Zn2CrS4 (space group Ama2) was studied in PBEsol+DMFT, where its maximum dynamically screened moment of a d shell in the paramagnetic state equals 2.034 μ_B and its max. instantaneous d moment equals 2.596 μ_B. LiYO2 (space group P4/nmm, No. 129) (keeping the LiBiO2 lattice) was studied in DD-RSH-CAM, where its calculated electronic band gap equals 4.7 eV. Within mBJ, WO3 (space group P-42_1m, No. 113) (+4.5% [110]/[001] shear strain) (remark: doubtful) is found to have a directional harmonic mean hole mass ⟨1/m_h*⟩⁻¹ of 1.929 m_0. Cs2LiIrO6 (space group Fm-3m, No. 225) was studied in HSE06, where its calculated electronic band gap equals 1.4 eV. SrAu4Bi4 (space group I4/m, No. 87) was studied in r2SCAN, where its compression modulus equals 46 GPa. VCu2Ge (space group I4/mmm, No. 139) was studied in PBEsol, where its N(E) within ~0.2 eV of E_F equals 0.846 states/eV per atom and its average Fermi velocity equals 3.283 10⁵ m/s. Within PBEsol, Y4N2STe2 (space group C2/m, No. 12) (-1.6% axial strain in the [001] direction) is found to have a calculated minimum direct band gap of 0.775 eV. Within PET-OMat-S+D3(BJ) (machine-learned potential), Na4HgP2 (space group R-3m, No. 166) (-1.5% axial strain in the [0001] direction) is found to have a V/N of 25 Å3/atom. In the lab, unstrained Na4HgP2 (R-3m) shows a volume of 26.32 Å³/atom (diffraction).